* ZnAlPS, (11-20) surface slab, thickness: approx. 13 Å, indexing: ordered cell, substitution: N for outermost P: sX-LDA calculated lowest direct band-gap energy E_dir 2.332 eV
* La2Ni4GaSi3 (space group P-4m2), neutral Ni vacancy (site 3 of 3), 30-atom cell: DFT-r2SCAN density of states N(E) averaged over approximately EF ± 0.4 eV 0.659 states/eV per atom
* Sn3P4 (space group R-3m), (11-20) surface, 8.2 Å film: AM05 (remark: doubtful) density of states N(E) averaged over approximately EF ± 0.2 eV 0.233 states/eV per atom
* trigonal ordered Ba0.5Sr0.5 (space group P-3m1), (10-10) surface plane, d_slab = 11.0 Å: DFT-r2SCAN specific surface energy 0.35 J m-2
* tetragonal TiAg2Al9 (space group P4/mmm): DFT-HSE06 density of states N(E) averaged over approximately EF ± 0.4 eV 0.338 states/eV per atom
* fergusonite YNbO4 (space group C2/c), Nb-site Te (Te_Nb), on 1 of 8 sublattice sites: DFT (LDA) net spin magnetic moment per cell 0.999 μ_B, largest atomic spin magnetic moment 0.194 μ_B
* tetragonal YNi2SiP (space group I4mm), (100) surface plane, d_slab = 3.9 Å: vdW-DF-cx specific surface energy 2.12 J m-2
* trigonal YCr2O6 (space group P-31m), (10-11) surface plane, d_slab = 12.7 Å: DFT-HSE06 largest atomic spin magnetic moment 1.784 μ_B
* triclinic MnBiVO5 (space group P1), Mn-site Ag (Ag_Mn), on 1 of 4 sublattice sites: r2SCAN+rVV10 net spin magnetic moment per cell 4 μ_B, largest atomic spin magnetic moment 4.301 μ_B
* rhombohedral CdHgZn3Te5 (space group R3m), (11-20) surface plane, d_slab = 4.4 Å: HISS E_vac − E_CBM 3.05 eV
* orthorhombic V3W3Mo2 (space group Immm), (100) surface plane, d_slab = 6.1 Å: r2SCAN+rVV10+SOC calculated Eg 0.00 eV
* tetragonal HfTaAg (space group P4/nmm), (101) surface plane, d_slab = 12.8 Å: DFT-r2SCAN density of states N(E) averaged over approximately EF ± 0.2 eV 0.919 states/eV per atom
* orthorhombic W2Cr (space group Cmcm), (001) surface plane, d_slab = 6.5 Å: DFT-PBEsol electron work function 4.96 eV
* tetragonal Y4AsTe3 (space group I4/mmm), (100) surface plane, d_slab = 9.0 Å: DFT-HSE06 electron work function 2.78 eV
* orthorhombic ScCoP (space group Pnma): DFT-r2SCAN a-axis lattice constant 6.250 Å, unit cell dimension b 3.735 Å, c lattice constant 6.936 Å; vs measured: a = 6.268, b = 3.75, c = 7.05 Å (X-ray diffraction, on the paper's own axes)
* monoclinic ordered Zr0.5Ti0.5Se2 (space group P2/m), Se-site N (N_Se) (next to 2 Ti and 1 Zr), on 1 of 16 sublattice sites: optPBE-vdW density of states N(E) averaged over approximately EF ± 0.4 eV 0.237 states/eV per atom